Formula  Space group  Case  Method  Remark  Result  experiment
SnGeSe2  Pmc2_1  sheet, 2-layer stack  PBE  doubtful  electron affinity 3.99 eV  -
ZnHgSTe  P3m1  -  PET-OMat-S (machine-learned potential)  -  volume 28.2 Å³/atom  -
InAl4P2As3  R3m  -  PET-MAD-S 1.6 (machine-learned potential)  -  bulk modulus 69 GPa  -
α-SnO  -  sheet, number of layers: 1  optB86b-vdW  -  theoretical smallest direct gap 3.135 eV  bulk SnO (P4/nmm): smallest direct gap 2.27 eV
Sn3V2O8  C2  sheet, 2-layer stack  rev-vdW-DF2  -  theoretical band gap 2.10 eV  -
laitakarite (Bi4Se3)  -  neutral Bi monovacancy (next to 3 Bi and 3 Se), Se-rich limit, 28-atom supercell  PBEsol+D3(BJ)  doubtful: it includes the strain energy of another functional's geometry  defect formation energy 1.37 eV  -
(110) gamma-TiAl surface  P4/mmm  t_film = 14.0 Å  PBE  -  surface energy 1.65 J/m2  -
(0001) MgSiO3 ilmenite surface  -  t_film = 9.2 Å  PBE  -  theoretical band gap 3.94 eV  bulk MgSiO3 (enstatite, Pbca): band gap 8.8 eV (300 K, normal-incidence specular reflectance)
NaMgF3  Pnma  -  r2SCAN  -  volume 11.1 Å³/atom  volume 11.15 Å³/atom (50 K, diffraction)
CoNiIrSi6  Imm2  -  r2SCAN  -  energy of formation -0.46 eV/atom  -
(110) zinc-blende AlSb surface  -  t_film = 10.9 Å  PET-MAD-S 1.6 (machine-learned potential)  -  surface energy 0.67 J/m2  -
CdHgSSe  P3m1  -  MACE-MPA-0 (machine-learned potential)  -  energy of formation -0.41 eV/atom  -
HfSn2GeO8  P-1  -  SCAN  doubtful: it includes the strain energy of another functional's geometry  energy of mixing from HfSn3O8 and HfGe3O8 in the C2/m structure 15.98 meV/atom  -
L10 AgAu  -  -  PBE  -  density of states within about 0.4 eV of the Fermi level 0.277 states/eV per atom; Drude plasma energy (mean over directions) 8.409 eV; Drude plasma energy (in the basal plane) 8.543 eV; Drude plasma energy (along c) 8.136 eV; resistivity times mean free path, ρλ (mean over directions) 9.295 10⁻¹⁶ Ω m²; resistivity times mean free path, ρλ (in the basal plane) 8.867 10⁻¹⁶ Ω m²  Au0.5Ag0.5 (alloy, Fm-3m): plasma energy 9.02 eV (film, Drude term of a Drude plus two-critical-point model)
NiAs2  -  (111) film, roughly 10 Å in thickness, outermost As sites occupied by Bi  LDA  -  work function 4.21 eV  -
Ti3Zr2N5  C2/m  -  LAK  -  theoretical band gap 0.00 eV  -
SnGe3  Cm  -  PBE  -  theoretical band gap 0.00 eV  -
(110) GeSiO4 surface  C222_1  t_film = 15.2 Å  HSE06@PBE  -  theoretical smallest direct gap 6.037 eV  -
Sr2SeS  P4/nmm  neutral Sr monovacancy (next to 1 S and 5 Se), 32-atom host supercell, chemical potentials taken from the elemental phases  PBE  -  defect formation energy 6.56 eV  -
(100) Ti3Pt3Ge2Si surface  I-4m2  t_film = 4.2 Å  PBE  -  surface energy 1.62 J/m2  -
AlBN2  Pmc21  neutral H interstitial, 64-atom cell  r2SCAN+D3(BJ)  -  net spin moment of the cell 1 μB; largest spin moment on one atom 0.161 μB  -
TiNbCN  R3m  neutral N monovacancy, 28-atom host supercell, chemical potentials taken from the elemental phases  PBEsol  -  defect formation energy 2.12 eV  -
(110) chalcopyrite CuInSe2 surface  I-42d  t_film = 6.2 Å  PBE+D4  -  theoretical band gap 0.86 eV  bulk CuInSe2 (chalcopyrite, I-42d): band gap 1.04 eV (single crystal, 300 K, spectroscopic ellipsometry)
InBNAs  R3m  -  PBEsol  -  lattice constant a 3.452 Å; lattice constant c 17.18 Å; density 6.029 g/cm³; mean distance to the nearest neighbour 1.833 Å; shortest distance between two atoms 1.517 Å  -